| Formula | Symmetry | System | Functional | Remark | Result | experimental value |
|---|---|---|---|---|---|---|
| Y4HfZrN6 | C2/m | -3.6% biaxial strain in the (001) plane, other dimensions held | r2SCAN meta-GGA | - | electronic density of states near the Fermi level (within about 0.4 eV) 0.174 states/eV per atom; strain energy E_s 58.82 meV/atom; ⟨σ_∥⟩ (tension positive) -20.95 GPa | - |
| intermetallic AuAg2In | No. 22 | - | HSE06 hybrid DFT | - | electronic density of states near the Fermi level (within about 0.4 eV) 0.257 states/eV per atom | - |
| intermetallic Cd3Au3Ag2 | No. 12 | - | MS-PBEl | - | electronic density of states near the Fermi level (within about 0.4 eV) 0.276 states/eV per atom | - |
| Pt2Pd2Te6SeS | Cm | - | rev-vdW-DF2 | - | electronic density of states near the Fermi level (within about 0.4 eV) 0.463 states/eV per atom | - |
| fluorite-type CoSi2 | Fm-3m | - | SG4 | doubtful | electronic density of states near the Fermi level (within about 0.4 eV) 0.322 states/eV per atom | - |
| Sr2Pt2Si5Ge | No. 38 | - | HSEsol | - | electronic density of states near the Fermi level (within about 0.4 eV) 0.246 states/eV per atom; alloy formation enthalpy from the I4mm parent compounds SrPtGe3 and SrPtSi3 -0.309 meV/atom | - |
| ScAlRh2 | Immm | - | DFT (PBEsol) | - | electronic density of states near the Fermi level (within about 0.4 eV) 0.226 states/eV per atom; max. Γ phonon freq. (computed cell) 338.6 cm⁻¹ | - |
| intermetallic LaGa2Al2 | No. 69 | - | DFT (PBEsol) | - | electronic density of states near the Fermi level (within about 0.4 eV) 0.438 states/eV per atom | - |
| intermetallic Sr2Pd2Ag | No. 12 | - | r2SCAN meta-GGA | - | electronic density of states near the Fermi level (within about 0.4 eV) 0.344 states/eV per atom | - |
| Ba4SbP | No. 63 | - | r2SCAN meta-GGA | doubtful | electronic density of states near the Fermi level (within about 0.4 eV) 0.482 states/eV per atom | - |
| intermetallic CaMgAu2Ga | No. 22 | - | HSEsol | - | electronic density of states near the Fermi level (within about 0.4 eV) 0.373 states/eV per atom | - |
| intermetallic MnCoNi10 | No. 12 | - | WC | - | electronic density of states near the Fermi level (within about 0.4 eV) 1.276 states/eV per atom; near-E_F spin polarization -47.50 %; highest spin magnetic moment among all atomic sites 3.098 μB | - |
| intermetallic TaNbRh4Al6 | No. 139 | - | r2SCAN meta-GGA | - | electronic density of states near the Fermi level (within about 0.4 eV) 0.345 states/eV per atom | - |
| BaSr2InO | P4/mmm | - | DFT-LDA | - | electronic density of states near the Fermi level (within about 0.4 eV) 0.643 states/eV per atom | - |
| tungsten titanium molybdenum sulfide (WTiMo2S8) | No. 187 | - | LDA+SOC | - | electronic density of states near the Fermi level (within about 0.4 eV) 0.153 states/eV per atom | - |
| hafnium zirconium aluminum nitride (HfZr5Al3N3) | No. 8 | on the lattice of HfZr5Ga3N3 | HSE06 hybrid DFT | - | electronic density of states near the Fermi level (within about 0.4 eV) 0.307 states/eV per atom | - |
| intermetallic HfPtGa | No. 187 | - | SCAN+rVV10 | - | electronic density of states near the Fermi level (within about 0.4 eV) 0.587 states/eV per atom | - |
| Al6TeSe5 | No. 12 | - | DFT-LDA | - | electronic density of states near the Fermi level (within about 0.4 eV) 0.386 states/eV per atom; alloy formation enthalpy from the Fm-3m parent compounds AlTe and AlSe 10.58 meV/atom | - |
| TiMo2Al9 | Fmmm | - | r2SCAN meta-GGA | - | electronic density of states near the Fermi level (within about 0.4 eV) 0.344 states/eV per atom | - |
| yttrium lutetium zirconium phosphide (Y3LuZr2P6) | No. 38 | - | DFT (PBEsol) | doubtful: it relaxed to a cell whose proportions differ from the given one's by over 8% | electronic density of states near the Fermi level (within about 0.4 eV) 0.271 states/eV per atom; Hill shear modulus 73.52 GPa; VRH-averaged elastic modulus E 180.2 GPa; max. Γ phonon freq. (computed cell) 338.9 cm⁻¹; alloy formation enthalpy from the I4/mmm parent compounds Y2ZrP3 and Lu2ZrP3 3.238 meV/atom; Voigt-Reuss-Hill Poisson ratio ν_VRH 0.226 | - |
| yttrium manganese silicide (YMn2Si2) | No. 69 | - | HSE06 hybrid DFT | - | electronic density of states near the Fermi level (within about 0.4 eV) 0.257 states/eV per atom; near-E_F spin polarization -28.65 %; highest spin magnetic moment among all atomic sites 4.066 μB | YMn2Si2 (I4/mmm): ordered moment = 2.4 μB (for Mn, 80 K, neutron powder diffraction) |
| lanthanum ruthenium platinum silicide (La2RuPtSi6) | No. 38 | - | DFT (PBEsol) | - | electronic density of states near the Fermi level (within about 0.4 eV) 0.331 states/eV per atom; Hill shear modulus 67.26 GPa; VRH-averaged elastic modulus E 171.4 GPa; max. Γ phonon freq. (computed cell) 417.8 cm⁻¹; alloy formation enthalpy from the I4mm parent compounds LaPtSi3 and LaRuSi3 -13.36 meV/atom; Voigt-Reuss-Hill Poisson ratio ν_VRH 0.275 | - |
| Pd3Cu | P4/mmm | - | OFR2 | - | electronic density of states near the Fermi level (within about 0.4 eV) 1.362 states/eV per atom | - |
| scandium manganese silver carbide (Sc2MnAgC) | No. 123 | +0.5% uniaxial strain along [001] | r2SCAN meta-GGA | - | electronic density of states near the Fermi level (within about 0.4 eV) 0.477 states/eV per atom; max. Γ phonon freq. (computed cell) 706.9 cm⁻¹; highest spin magnetic moment among all atomic sites 3.111 μB; strain energy E_s 0.275 meV/atom; applied uniaxial stress (σ > 0 for tension) 1.067 GPa | - |